Within r²SCAN, Ta(Rh) in Ti2Rh (space group I4/mmm) (1 in every 9 substituted) is found to have a density of states within about 0.4 eV of the Fermi level of 0.854 states/eV per atom.
Within r²SCAN, Ce(Al) in Rh2O3(II)-type Al2O3 (1 in every 16 substituted) is found to have a net spin moment of the cell of 1 μB and a largest spin moment on one atom of 0.900 μB.
Within r2SCAN+D3(BJ), the (11-20) face of FrRuF6 (space group R-3m) (8.1 Å thick film) is found to have an electron affinity of 6.06 eV.
MgZnGeO4 (space group Imma) was studied in PBEsol (remark: doubtful), where its hole mass (harmonic mean over directions) equals 1.354 m_e.
Ti(Ge) in stannite Cu2CdGeSe4 (space group I-42m) (1 in every 4 substituted) was studied in r2SCAN+rVV10, where its calculated widest gap near the Fermi level equals 0.536 eV and its calculated gap between filled and empty levels equals 0.536 eV. Experiment gives undoped Cu2CdGeSe4 (I-42m) a band gap of 1.14 eV (powder, external quantum efficiency edge).
The (001) face of HfAuIn (space group Cmcm) (6.8 Å thick film) was studied in mBEEF, where its work function equals 3.82 eV.
Within r²SCAN, Hf4CN3 (space group P4/mmm) is found to have a formation energy of -1.74 eV per atom.
Neutral v(Se) in Mo3VS6Se2 (space group P-6m2) (36-site supercell) was studied in TM (remark: doubtful: the moment doesn't fit the electron count, so bands are partly filled on this k-mesh), where its net spin moment of the cell equals 0.510 μB and its largest spin moment on one atom equals 0.152 μB.